First-principles data

| formula | symmetry | system | method | remark | result | measured |
|---|---|---|---|---|---|---|
| AuCuSbBi | P3m1, No. 156 | - | PET-OMat-S (machine-learned potential) | - | E_f 0.0 eV/atom | - |
| B2 RuTi | Pm-3m, No. 221 | - | PBEsol | - | cell volume per atom 14 Å3/atom | volume 14.42 Å³/atom (diffraction) |
| W2VN3 | P-6m2, No. 187 | - | SevenNet-0 (machine-learned potential) | - | lowest zone-center optical phonon frequency (negative if imaginary) 48.73 cm^-1 | - |
| NiFe2B | I-4, No. 82 | ε_biax = +0.5% in the (001) plane | PBEsol | - | DOS near EF (about ±0.4 eV) 0.909 states/eV per atom; spin polarization near the Fermi level -21.80 %; maximum site-projected spin moment 1.902 Bohr magnetons; energy difference ΔE with respect to the unstrained lattice 0.649 meV/atom; average in-plane stress (tensile positive) 2.240 GPa | - |
| MoWO6 | Imma, No. 74 | uniaxially strained by +1.2% along [001] | LDA | - | lattice parameter a 7.440 Å; b-axis length 7.441 Å; c-axis lattice parameter 7.912 Å; density ρ 5.699 g/cm³; mean nearest-neighbor separation 1.809 Å; min. W–1NN distance 1.747 Å | - |
| NiPtSi2 | Pmc21, No. 26 | uniaxially strained by -4.5% along [001] | PBE | - | cell volume per atom 14 Å3/atom | - |
| AlNaSi | P4/nmm, No. 129 | ε_biax = +2.25% in the (001) plane | r2SCAN | without LO-TO splitting | highest Γ-point phonon frequency 395 cm^-1 | - |
| GeSi15 | Amm2, No. 38 | -2.4% biaxial strain in (010), no Poisson relaxation | PBEsol | - | mean nearest-neighbor separation 2.316 Å; min. Si–1NN distance 2.311 Å; largest Si–ligand distance in the first coordination shell 2.367 Å | - |
| Fe2Mn | Fmmm, No. 69 | +3% [001]/[100] shear strain | PW91 | - | total magnetic moment per atom 1.8 μB per atom | - |
| Ba6LiNaN2 | P-6m2, No. 187 | ε_biax = +3% in the (0001) plane | r2SCAN | - | DOS near EF (about ±0.2 eV) 0.667 states/eV per atom | - |
| GeBiSbS4 | - | 2D sheet | LDA | - | lowest zone-center optical phonon frequency (negative if imaginary) 46.45 cm^-1 | - |
| B20 cobalt monosilicide | - | - | PBEsol | - | lattice parameter a 4.386 Å; density ρ 6.849 g/cm³; mean nearest-neighbor separation 2.298 Å; min. Co–1NN distance 2.298 Å; largest Co–ligand distance in the first coordination shell 2.698 Å | a = 4.447 Å (FeSi type (B20), X-ray diffraction), density 6.56 g/cm³ (300 K) |
| SnPbTe2 | R-3m, No. 166 | - | LDA | - | cell volume per atom 31 Å3/atom | - |
| manganese selenophosphate | R-3, No. 148 | - | LDA | not the ground state | E_f -0.2 eV/atom | - |
| Ruddlesden–Popper Sr3Ti2O7 | I4/mmm | -1.6% uniaxial strain along [110] | PBE | - | mh* (harmonic average over directions) 1.428 m_e; energy difference ΔE with respect to the unstrained lattice 2.499 meV/atom; axial stress under uniaxial loading (tensile positive) -3.628 GPa | - |
| metallic silver | - | - | LDA | doubtful | DOS near EF (about ±0.2 eV) 0.263 states/eV per atom | - |